First-principles data

compound	space group	theory	result	experiment
H₄MgTi	R3̄m	r2SCAN	D_calc 2.75 g/cm3; formation energy with respect to competing phases 32 meV/atom; cohesive energy per atom 3.00 eV/atom	-
H₂Li₄O₂Se	C2/m	r2SCAN+D4	electron effective mass 0.50 m0	-
LiSbSr	P6₃/mmc	r2SCAN+rVV10	volume 27.8 Å³/atom	LiSbSr (Pnma): volume 27.29 Å³/atom (diffraction)
HoIn₆Na	P4/mmm	r2SCAN	formation energy from the elements -0.33 eV/atom	-
AsIrSe	P2₁3	r2SCAN, of the electrons alone, at long wavelengths	birefringence 0.000; optical index n 3.887	-
S₆Ti₂Zr	C2/m	r2SCAN+rVV10	lowest optic-mode frequency ω_opt,min 24 1/cm; top of the phonon spectrum at Γ with the LO–TO correction applied 387 1/cm	-
CuIn₂P₅	I4̄	r2SCAN	formation energy from the elements -0.19 eV/atom	-
In₂ScTe₃	P3̄m1	r2SCAN	D_calc 5.94 g/cm3; formation energy with respect to competing phases 79 meV/atom; cohesive energy per atom 3.37 eV/atom; density of states at the Fermi energy 0.34 per eV per atom	-
Li2SrZrF8	I-4	DD-r2SCANH with spin-orbit coupling	Eg^dir − Eg (DD-r2SCANH) 0.06 eV	-
NaS₂Sc	R3̄m	r2SCAN+rVV10	magnetic moment 0.00 μB/atom	-
HoIn₃Te₄	R3̄m	r2SCAN	formation energy from the elements -0.74 eV/atom	-
rhombohedral sodium azide	-	r2SCAN	formation energy from the elements -0.14 eV/atom	formation enthalpy 22 kJ/mol (298 K)